Calculated properties

We ran TASK on InGa3TiSb5 (R3m) (on the lattice of InGa3AlSb5) and found that its calculated bandgap is 0.00 eV.
When MgSe2Zn (P-4m2) is calculated with LC-ωPBE, the calculated bandgap is 7.51 eV.
When lead(II) telluride (PbTe) (P63/mmc) is calculated with LC-ωPBE+SOC, the calculated bandgap is 3.09 eV. Experiment gives PbTe (Fm-3m) a band gap of 0.31 eV (direct).
When Pb2Sn4Se5Te (P3m1) is calculated with rev-vdW-DF2, the calculated bandgap is 0.25 eV.
When C2N4Sn (Pn-3m) is calculated with DD-r2SCANH, the calculated bandgap is 7.77 eV.
When Hg8S5Te3 (P3m1) is calculated with hybrid DFT (HSE06), the calculated bandgap is 0.00 eV.
When BiIn4Sb3 (I4mm) is calculated with sX-LDA, the calculated bandgap is 0.00 eV.
When MnPt (P4/mmm) is calculated with HSE12, the calculated bandgap is 0.00 eV. As measured, it has a band gap of 0 eV (metallic, no gap).
We ran hybrid DFT (HSE06) on GaInSSe2TeZn (P1) and found that its calculated bandgap is 2.06 eV.
We ran PBEsol+DMFT on LiNbO6Se (R3) and found that its calculated bandgap is 3.29 eV.
We ran hybrid DFT (HSE06) on IrRu2 (I4/mmm) (at the lattice parameters of IrPt2) and found that its calculated bandgap is 0.00 eV.
When Ga3Ir3LiMg2Ni3 (Imm2) is calculated with DFT (r2SCAN), the calculated bandgap is 0.00 eV.
When As3Be2PSn2 (C2) is calculated with hybrid DFT (HSE06), the calculated bandgap is 1.36 eV.
We ran r2SCAN+SOC on AcLiPb2Se4 (I4/mmm) and found that its calculated bandgap is 0.31 eV.
We ran hybrid DFT (HSE06) on GaGeRh2 (Fm-3m) and found that its calculated bandgap is 0.00 eV.
We ran hybrid DFT (HSE06) on CoNiSi2 (P4mm) (at the lattice parameters of PtNiSi2) and found that its calculated bandgap is 0.00 eV.
When Ca2CdCsO4Rb (Cm) is calculated with DFT-LDA, the calculated bandgap is 1.70 eV.
When Ag2AlInS3Se (P1) is calculated with TASK, the calculated bandgap is 2.26 eV.
We ran hybrid DFT (HSE06) on Y2BiSbS6 (Pm) and found that its calculated bandgap is 1.42 eV.
When Mg3Se3TeZn (Cm) is calculated with hybrid DFT (HSE06), the calculated bandgap is 2.47 eV.
We ran TM on AlB4N5 (I-4) (+4.5% equibiaxial strain in (001)) and found that its calculated bandgap is 3.24 eV.
When CuO (F-43m) is calculated with MS-B86bl, the calculated bandgap is 0.00 eV.
When LaNNi (P42/mmc) is calculated with rSCAN, the calculated bandgap is 0.00 eV.
We ran mTASK on Ag4Au2NbS4Se4Ta (Pmm2) and found that its calculated bandgap is 1.94 eV.